Computed values

| crystal | symmetry | case | functional | remark | result | experiment |
|---|---|---|---|---|---|---|
| AlB4N5 | R3m | pressure: 5 GPa | r2SCAN | without LO-TO splitting | highest zone-center phonon 1282 cm⁻¹ | - |
| NiAgIn2 | P-3m1 | - | BEEF-vdW | - | volume 22 Å³ per atom | - |
| Al2CN2O2 | P63/mmc | - | r2SCAN | - | density 3.064 g/cm³; mean distance to the nearest neighbour 1.563 Å; lattice constant a 2.949 Å; lattice constant c 18.13 Å; mean distance from the Al site to its 7 nearest neighbours 2.127 Å | - |
| MoPd2Au2 | P-3m1 | - | r2SCAN | - | lattice constant a 2.807 Å; lattice constant c 11.80 Å; density 14.49 g/cm³; mean distance to the nearest neighbour 2.756 Å | - |
| ordered Cs0.5Rb0.5HS | Pm | - | r2SCAN | - | lowest optical phonon at the zone centre (negative if imaginary) 27.39 cm⁻¹; mean electronic relative permittivity 2.667; long-wavelength refractive index (mean over directions) 1.633 | - |
| TeAsCl | P3m1 | - | LDA | - | bulk modulus 36 GPa | - |
| BaMgO2 | P3121 | - | MACE-MPA-0 (machine-learned potential) | - | volume 18 Å³ per atom | - |
| MgPb2SnTeS3 | Pm | - | r2SCAN | - | formation energy -0.7 eV per atom | - |
| Li2BeSi | F-43m | - | mTASK | - | electron effective mass 0.43 electron masses | - |
| La4RuIr | Cmmm | - | PET-OMat-S (machine-learned potential) | - | formation energy -0.4 eV per atom | - |
| ordered Hg0.75Zn0.25Se | R3m | ε_biax = -1% in the (11-20) plane | MACE-MPA-0 (machine-learned potential) | - | energy relative to the unstrained cell 1.288 meV/atom; mean in-plane stress, positive in tension -0.708 GPa | - |
| Ag3AuInSn | P3m1 | fixed Pd3AuInSn cell | LDA | - | density of states within about 0.2 eV of the Fermi level 0.314 states/eV per atom | - |
| Bi4SOSe2Cl4 | Cm | - | r²SCAN+D3(BJ) | - | lowest optical phonon at the zone centre (negative if imaginary) -37.34 cm⁻¹ | - |
| Y2MgAl | P4/mmm | - | HSE12s | - | elastic constant C13 43.24 GPa; elastic constant C33 73.71 GPa; elastic constant C44 61.98 GPa; Poisson's ratio (Hill average) 0.222; longitudinal speed of sound in a polycrystal 5.248 km/s; transverse speed of sound in a polycrystal 3.139 km/s | - |
| ZrRh2Cu | P4/mmm | - | HSE12s | - | density of states within about 0.2 eV of the Fermi level 0.394 states/eV per atom; mean Fermi velocity 5.762 10⁵ m/s | - |
| Ca4PbTe5 | I4/mmm | - | PBEsol | doubtful | mean electronic relative permittivity 10.03; long-wavelength refractive index (mean over directions) 3.168 | - |
| BaSiF6 | Fm-3m | - | MS-PBEl | - | volume 20 Å³ per atom | BaSiF6 (R-3m): volume = 13.08 Å³/atom (diffraction) |
| La2LuNi2 | Cmmm | - | MACE-MPA-0 (machine-learned potential) | - | bulk modulus 54 GPa | - |
| Sn2C | I-4m2 | - | PBEsol | - | volume 22 Å³ per atom | - |
| MgYAlGe2 | P3m1 | - | PBEsol | doubtful | Drude plasma energy (along c) 2.082 eV; resistivity times mean free path, ρλ (along c) 75.07 10⁻¹⁶ Ω m² | - |
| BaSnN2 | P4/nmm | - | HISS | - | theoretical smallest direct gap 1.548 eV | - |
| CsCl-type FeSi | - | - | CHGNet 0.3.0 (machine-learned potential) | - | volume 10 Å³ per atom | - |
| Al2BP3 | Imm2 | +2.25% biaxial strain in the (001) plane | SOGGA11 | - | theoretical smallest direct gap 0.726 eV | - |
| VWCr2 | Fm-3m | - | r2SCAN | - | elastic constant C44 87.93 GPa; Poisson's ratio (Hill average) 0.315; longitudinal speed of sound in a polycrystal 6.258 km/s; transverse speed of sound in a polycrystal 3.252 km/s; elastic Debye temperature 461.6 K | - |